DFT results

When C14Cl8S2 (P21/c) is calculated with HSE06+D3, the calculated energy band gap is 3.10 eV. When ZnAuSb (P63mc) (+3% biaxial strain in the (0001) plane) is calculated with DFT-HSE06, the calculated energy band gap is 0.00 eV. We ran optB86b-vdW on Co2Ga2IrMn2Pd (P-4m2) (at a pressure of 8 GPa) and found that its calculated energy band gap is 0.00 eV. We ran HSE06+D3(BJ) on C2H6Cd (P21/c) and found that its calculated energy band gap is 4.90 eV. We ran DFT-HSE06 on FeO6Rb2Se2 (R-3m) and found that its calculated energy band gap is 3.60 eV. We ran DFT-HSE06 on GeSe2 (germanium(IV) selenide) (Fdd2) (under biaxial strain of +1.2% in the (100) plane) and found that its calculated energy band gap is 2.56 eV. As measured, unstrained GeSe2 (amorphous) has an optical gap of 2.2 eV (optical absorption). We ran DFT-HSE06 on YGG (YGG) and found that its calculated energy band gap is 5.36 eV. When it is measured, the optical gap is 5.93 eV (8 K, host exciton peak). When Ag3Au2 (P2/m) is calculated with DFT-PBEsol, the calculated energy band gap is 0.00 eV. We ran rVV10 on C18H10Cl2 (P-1) (at a pressure of 2 GPa) (remark: doubtful: the cell isn't fully relaxed) and found that its calculated energy band gap is 0.96 eV. We ran DFT-r2SCAN on CoFeNi2Pd4 (P4mm) and found that its calculated energy band gap is 0.00 eV. When Al2LaPd2 (P4/nmm) (under biaxial strain of +0.5% in the (001) plane) is calculated with DFT-HSE06, the calculated energy band gap is 0.00 eV. When AsIn4PSb2 (I-4) (sheared by +0.75% between the [001] and [110] axes) is calculated with DFT-HSE06, the calculated energy band gap is 0.48 eV.